Calculated properties

CsSbS2 (space group P21/c, no. 14) | MS2 | length of lattice vector a 7.652 Å | b 9.968 Å | cell parameter along the c axis 7.155 Å | lattice parameter β 102.67 ° [observed: a = 7.715, c = 7.059 Å (structure determination, on the paper's own axes)]
CuLa3GeSe7 (space group P63, no. 173) | GGA-PBEsol | length of lattice vector a 10.631 Å | cell parameter along the c axis 6.080 Å [observed: a = 10.62 Å (hexagonal)]
antifluorite Li2Se | GGA-PBEsol | length of lattice vector a 5.945 Å [observed: a = 6.005 Å (antifluorite)]
TaNi3 (space group P21/m) | MS2 | length of lattice vector a 4.482 Å | b 5.053 Å | cell parameter along the c axis 8.523 Å | lattice parameter β 100.92 ° [observed: a = 4.532, b = 5.125, c = 8.632 Å (quoted cell, on the paper's own axes)]
Pt2Nd (space group Fd-3m, no. 227) | r²SCAN+rVV10 | length of lattice vector a 7.723 Å [observed: a = 7.694 Å (C15 Cu2Mg type)]
jacobsite (Fe2MnO4) | r²SCAN | length of lattice vector a 8.465 Å [observed: a = 8.5 Å (spinel, 293 K)]
rhombohedral SbI3 (space group R-3) | vdW-DF-cx | length of lattice vector a 7.380 Å | cell parameter along the c axis 20.507 Å [observed: a = 7.466 Å (BiI3 type)]
cubic perovskite CoRbF3 | revPBE | length of lattice vector a 4.244 Å [observed: a = 4.13 Å]